Computed values

[HSE06 hybrid DFT] AlGaTe2 (P4/mmm): near-Fermi-level density of states (DOS, window half-width ≈ 0.4 eV) = 0.340 states/eV per atom, highest Γ-point phonon frequency of the simulation cell = 148.2 cm^-1
[HSE06 hybrid DFT] K2TiTaO6 (Fm-3m) (remark: without LO-TO splitting): ω_max(Γ) = 867 cm^-1
[MACE-MPA-0 (machine-learned potential)] Hf2GaB6 (P6/mmm): elastic constant C44 = 116.9 GPa, VRH Poisson's ratio = 0.239, polycrystalline longitudinal elastic wave velocity v_l = 6.537 km/s, polycrystalline shear wave velocity = 3.830 km/s, elastic-constant Debye temperature T_D = 588.5 K
[rVV10] SnZnTe2 (R3m), at 1 GPa: minimum optical phonon frequency ω_min at the Γ point (imaginary modes negative) = 29.98 cm^-1
[r²SCAN+SOC] InAu2Sb (R-3m), +2.4% uniaxial strain along [1-100]: near-Fermi-level density of states (DOS, window half-width ≈ 0.2 eV) = 0.441 states/eV per atom, average band velocity magnitude at E_F = 10.52 10⁵ m/s, uniaxial stress σ (positive in tension) = -0.118 GPa
[TM] TaTi3 (I4/mmm), on the lattice of TaAl3: near-Fermi-level density of states (DOS, window half-width ≈ 0.2 eV) = 1.408 states/eV per atom, average band velocity magnitude at E_F = 2.745 10⁵ m/s
[rigid-ion Morse (force field)] SnSiO4 (Pnc2): Hill-averaged shear modulus G_H = 106.8 GPa, VRH Young's modulus = 266.3 GPa, VRH Poisson's ratio = 0.247, polycrystalline longitudinal elastic wave velocity v_l = 7.574 km/s, polycrystalline shear wave velocity = 4.388 km/s, elastic-constant Debye temperature T_D = 661.6 K
[TASK] CdHg3S2Te2 (Amm2): conduction-band effective mass = 0.04 m_0
[TM] LaAuGa6 (P4/mmm), under 15 GPa: V/N = 17.0 Å^3/atom
[DFT (PBEsol)] Mg2PbGeSb4 (I-4): minimum optical phonon frequency ω_min at the Γ point (imaginary modes negative) = 30.47 cm^-1
[DFT (PBEsol)] α-vanadium pentoxide, ε_biax = -3% in the (100) plane (remark: without LO-TO splitting): ω_max(Γ) = 1027 cm^-1 [experimental value: unstrained V2O5 (layered V2O5 (PDF 41-1426), Pmmn): highest zone-centre phonon = 996 cm⁻¹ (powder, operando Raman spectroscopy)]
[HSE06 hybrid DFT] Zr2Nb2CoIrSi4 (C222): magnetic moment per atom = 0.34 μB per atom
[DFT (PBEsol)] YCo4Ga (F-43m): elastic constant C44 = 38.86 GPa, largest local magnetic moment (spin contribution) = 1.104 μ_B, VRH Poisson's ratio = 0.404, polycrystalline longitudinal elastic wave velocity v_l = 4.785 km/s, polycrystalline shear wave velocity = 1.920 km/s, elastic-constant Debye temperature T_D = 274.1 K [experimental value: YCo4Ga (alloy, P6/mmm): ordered moment = 0.7 μB (for Co, 2 K, powder neutron diffraction)]
[GFN1-xTB (tight binding)] SnSi5 (I-4m2): V/N = 23.4 Å^3/atom
[HSE06 hybrid DFT] TlLiMg3O4 (Cm): calculated smallest valence-to-conduction band gap at the same k-point = 3.901 eV
[HSE06 hybrid DFT] Na2HgTe2 (I4/mmm): calculated density = 4.463 g/cc, mean nearest-neighbor separation = 2.873 angstrom, unit cell dimension a = 4.590 angstrom, cell parameter along the c axis = 17.73 angstrom, average nearest-neighbor distance at the 5-coordinate Na site = 3.277 angstrom